Calculated properties

According to PBE+D3(BJ), WMo3S8 (Imm2) (-0.75% biaxial strain in the (010) plane) has a computed min. direct gap of 1.449 eV.

According to DFT (r2SCAN), CsTi₃VO₉ (Pmn2₁) has a maximum site-projected spin moment of 0.000 μ_B.

According to AM05, H₄CoO₂BrCl (Cm) (magnetic moments reversed on every other (110) plane) has a maximum site-projected spin moment of 2.424 μ_B.

At the PBE+U level, Rb₂EuTl₇ (Cmcm) shows a cell length a of 5.326 Å, a lattice parameter b of 12.71 Å and a unit-cell edge length c of 21.40 Å.

At the AM05 level, CsCl-type RuAl (+0.75% (111) biaxial strain) shows a computed Eg of 0.00 eV. Experiment gives unstrained RuAl (Pm-3m) a band gap of 0 eV (metallic, no gap).

According to DFT (PBEsol), Ru₂IrNi (Pmm2) (+1.5% strain applied along the [100] axis) has a longest Ir bond length in the first coordination shell of 2.724 Å and a mean transverse strain ε_trans of -0.420 %.

According to PET-OMat-S (machine-learned potential), LaNbC₂ (R3̄m) (remark: without LO-TO splitting) has an ω_max(Γ) of 602 cm^-1.

At the rev-vdW-DF2 level, Si7C4Ge3 (R3m) (at 3 GPa) shows a DOS within ~0.4 eV of EF of 0.237 states/eV per atom.

At the DFT (PBE) level, Hf₃SnO₈ (P4̄3m) shows a Hill-averaged shear modulus GH of 40.35 GPa, a Hill-averaged Young's modulus of 114.1 GPa, an elastic modulus C11 of 298.8 GPa, an elastic modulus C12 of 182.2 GPa and an elastic modulus C44 of 31.43 GPa.

At the PBE+D3(BJ) level, Mo2SSe2Te (P3m1) (+1.6% biaxial strain in the (0001) plane) shows a lowest zone-centre optic mode frequency (negative when imaginary) of 31.48 cm^-1.

According to PET-OMat-S (machine-learned potential), ZrWC₂ (R3̄m) has a V/N of 11.6 A^3/atom.

According to PBE+U, Ca₃Mn₄BiO₁₂ (Pm) has a maximum site-projected spin moment of 3.480 μ_B.

At the SevenNet-l3i5 (machine-learned potential) level, Ru₁₁Rh (Pmm2) shows a K0 of 301 GPa.

According to PET-MAD-S 1.6 (machine-learned potential), LaCuAl₃ (I4mm) has a V/N of 19.5 A^3/atom.

At the DFT (PBE) level, rutile-type NiF₂ shows a K0 of 108 GPa. Measurements on NiF2 (P42/mnm) find a bulk modulus of 120.7 GPa (adiabatic).

According to DFT (PBE), FeNiCdZn (Pmm2) has a DOS within ~0.2 eV of EF of 0.621 states/eV per atom, a ⟨vF⟩ of 3.475 10⁵ m/s, a spin polarization P close to the Fermi level of -48.61 % and a maximum site-projected spin moment of 2.665 μ_B.

According to DFT (PBEsol), Pb2SnSe3 (Cmcm) has a calculated density of 7.696 g/cm^3, a mean distance to the closest neighbouring atom of 2.991 Å, a cell length a of 6.059 Å, a lattice parameter b of 18.10 Å and a unit-cell edge length c of 6.060 Å.

According to DFT (PBE), Sr₂RuNbO₆ (P4/mbm) (remark: doubtful: it includes the strain energy of another functional's geometry) has an E_form of -2.39 eV/atom.

At the DFT (PBE) level, NaGaSi₂O₆ clinopyroxene (+1.5% strain applied along the [010] axis) shows a longest Ga bond length in the first coordination shell of 2.140 Å and a mean transverse strain ε_trans of -0.346 %.

According to DFT (PBE), simple cubic Ge (Pm3̄m) has a DOS within ~0.4 eV of EF of 0.463 states/eV per atom and a maximum zone-centre phonon frequency ω_max of the modelled cell of 135.1 cm^-1.

At the DFT (r2SCAN) level, Rb2Ba3Sr3 (R3m) shows a DOS within ~0.2 eV of EF of 1.453 states/eV per atom.

At the PBE+U level, BaSr₂CrO₅ (I4/mcm) shows an E_form of -2.84 eV/atom.

According to PBEsol0, ordered GeSe₀.₅Te₀.₅ (R3̄m) has a computed min. direct gap of 0.883 eV.

At the DFT (r2SCAN) level, Ta₂O₅ (Pmm2) shows a computed min. direct gap of 3.081 eV. Experiment gives Ta2O5 (Amm2) a band gap of 4.0 eV (powder, diffuse reflectance).